DFT results

SrCaCu2O4 (P4/mmm) / DFT (PBEsol) / a 3.858 angstrom / lattice constant c 6.587 angstrom / mass per unit volume 5.400 g/cm^3 / mean nearest-neighbor separation 2.081 angstrom / d<sub>min</sub>(Sr–first shell) 2.596 angstrom / longest Sr bond length in the first coordination shell 2.596 angstrom
V<sub>4</sub>Al<sub>2</sub>CO (P-3m1) / DFT (PBE) / cell volume per atom 11.8 Å³ per atom
PtNiGe<sub>2</sub> (Pmn2<sub>1</sub>) / PET-OMat-S (machine-learned potential) / cell volume per atom 15.5 Å³ per atom
SnSrHf<sub>2</sub>O<sub>6</sub> (P4/mmm), at 3 GPa / DFT (PBE) / lowest zone-center optical phonon frequency (negative if imaginary) -138.2 cm-1
PbSiGe2 (Pmm2), +1.6% uniaxial strain along [100] / TPSS / electronic density of states near the Fermi level (within about 0.2 eV) 0.068 states/eV per atom
BePbAs2 (R3m), -3.6% uniaxial strain along [11-20] / WC / electronic density of states near the Fermi level (within about 0.2 eV) 0.150 states/eV per atom / average electron speed at the Fermi level 5.907 10⁵ m/s
antiperovskite Ca3SnO (Pm-3m) / SevenNet-l3i5 (machine-learned potential) / enthalpy of formation -1.63 eV/atom
diboron trioxide-I / PW91 / average electron effective mass 1.64 m_e
titanium monoaluminide (P-6m2), +1.6% biaxial strain in the (11-20) plane / DFT (LDA) / electronic density of states near the Fermi level (within about 0.2 eV) 1.230 states/eV per atom / average electron speed at the Fermi level 2.929 10⁵ m/s
lanthanum iron oxide (Imma) / DFT (PBE) / electronic density of states near the Fermi level (within about 0.2 eV) 0.508 states/eV per atom / spin polarization P close to the Fermi level -55.95 % / max. atomic spin moment m<sub>s</sub> 2.708 Bohr magnetons [experiment: LaFeO3 (Pnma): ordered moment 4 μB (for Fe, 290 K, neutron powder diffraction)]
ordered ZrBr<sub>2.5</sub>Cl<sub>1.5</sub> (P1) / GLLB-SC (remark: doubtful) / harmonic average of the effective mass of holes over crystal directions 1.743 m_e
ScY<sub>2</sub>AlO<sub>6</sub> (P-6m2) / DFT (PBE) / cell volume per atom 12.9 Å³ per atom
MgBe2As2 (P-3m1) / rSCAN / cell volume per atom 15.8 Å³ per atom
MgZn<sub>5</sub>Te<sub>6</sub> (R3) / SevenNet-0 (machine-learned potential) / C44 13.02 GPa
SiPS<sub>3</sub>, 2D form / optB86b-vdW / harmonic average of the effective mass of holes over crystal directions 0.682 m_e
Pd (R-3m) / DFT (PBEsol) (remark: without LO-TO splitting) / highest-frequency Γ mode without LO–TO splitting 201 cm-1
Au (Im-3m) / DFT (PBE) / mass per unit volume 18.14 g/cm^3 / mean nearest-neighbor separation 2.861 angstrom / a 3.304 angstrom / mean Au-site bond distance (CN = 8) 2.861 angstrom [experiment: Au (Fm-3m): density 19.32 g/cm³ (cast)]
Na<sub>2</sub>CdGeO<sub>4</sub> (Pmm2) / DFT (PBEsol) / lowest zone-center optical phonon frequency (negative if imaginary) -292.7 cm-1
SnSi<sub>2</sub>O<sub>6</sub> (C222), -2.4% uniaxial strain along [010] / DFT (PBEsol) / cell volume per atom 16.1 Å³ per atom
rubidium chloride (P6<sub>3</sub>/mmc) / MACE-MPA-0+D3(BJ) (machine-learned potential) / compression modulus 12 GPa [experiment: RbCl (NaCl structure, Fm-3m): bulk modulus 15.6 GPa (298 K, adiabatic)]
ordered CsPbCl<sub>1.5</sub>Br<sub>1.5</sub> (Pmmm), +2.4% uniaxial strain along [010] / DFT (PBEsol) / longest Cl bond length in the first coordination shell 2.788 angstrom / strain averaged over the two transverse directions -0.251 %
InGaTlSb<sub>3</sub> (Imm2) / DFT (PBEsol) / mass per unit volume 6.289 g/cm^3 / mean nearest-neighbor separation 2.756 angstrom / a 4.532 angstrom / b-axis length 4.536 angstrom / lattice constant c 19.37 angstrom / mean Tl-site bond distance (CN = 4) 2.850 angstrom
Zr<sub>2</sub>TiWSi<sub>4</sub> (Pmm2) / DFT (r2SCAN) / enthalpy of formation -0.41 eV/atom
SnGe7 (I-42m) / GFN1-xTB (tight binding) / cell volume per atom 25.1 Å³ per atom